Simulation summary

Formula	Symmetry	System	Method	Remark	Result	measured
8H-SiC	P6_3mc	uniaxial strain ∥ [0001]: +1.5%	r2SCAN	-	lowest zone-centre optic mode frequency (negative when imaginary) 114.3 cm⁻¹; average κ_L at 300 K 317.3 W/(m·K); lattice contribution to the thermal conductivity normal to the c axis at 300 K 355.3 W/(m·K); c-axis κ_lat at 300 K 241.3 W/(m·K); isotopically pure lattice thermal conductivity κ_pure at 300 K, averaged over x, y and z 357.3 W/(m·K)	unstrained SiC (4H, P63mc): thermal conductivity 4.9 W/(cm K) (300 K); unstrained SiC (6H, P63mc): thermal conductivity 490 W/(m K) (single crystal, in the basal plane, 300 K, high purity), thermal conductivity 273 W/(m K) (single crystal, along c, 300 K, semi-insulating)
zincblende CdTe	-	uniaxial strain ∥ [110]: +4.5%	r2SCAN	without LO-TO splitting	highest-frequency Γ mode without LO–TO splitting 136 cm⁻¹	unstrained CdTe (F-43m): highest zone-centre phonon 141 cm⁻¹ (Raman scattering)
cristobalite-type AlPO4	I-4	-	HSE06+BSE	-	E_b (lowest direct exciton) 1.547 eV; refractive index at 589 nm including excitonic effects 1.547	AlPO4 (berlinite): refractive index 1.529 (at 589 nm, single tabulated index)
Al2PSb	I-42d	-	DD-RSH-CAM	-	theoretical energy gap 1.9 eV	-
Cd2MgS3	P6_3mc	-	HSE06	-	theoretical energy gap 2.7 eV	-
RbPbSbBr5Cl	P1	-	PBEsol	-	m_e* 0.61 m_0	-
InGa2BP4	R3m	+0.5% biaxial strain in the (0001) plane	HISS	-	average volume per atom 19 Å³/atom	-
TbAgTe2	P-421m	-	r2SCANh	-	theoretical energy gap 1.6 eV	-
RbAg3Te2	P-3m1	+1.6% biaxial strain in the (0001) plane, other dimensions held	r2SCAN+D4	-	theoretical smallest valence-to-conduction band gap at the same k-point 2.297 eV	-
Mo2PtNi	Pmm2	-	RPA@r2SCAN	-	enthalpy of formation -0.2 eV per atom	-
Au5Cu	P-62m	-	PBEsol	-	enthalpy of formation 0.0 eV per atom	-
CsLiGeF6	P312	-	optB88-vdW	-	incompressibility 33 GPa	-
MnFe2Ni	R-3m	-	MEAM (force field)	-	average volume per atom 12 Å³/atom	-
InGaAl4P6	P3m1	-	SevenNet-l3i5+D3(BJ) (machine-learned potential)	-	average volume per atom 21 Å³/atom	-
Ti2SiGe	P2/m	-	HSE06	-	incompressibility 129 GPa	-
CaMnS2O8	C2/m	on the lattice of CaCoS2O8	AM05+U+SOC	-	maximum atom-resolved spin moment 4.661 Bohr magnetons; largest single-atom μ_orb (magnitude) 0.000 Bohr magnetons	-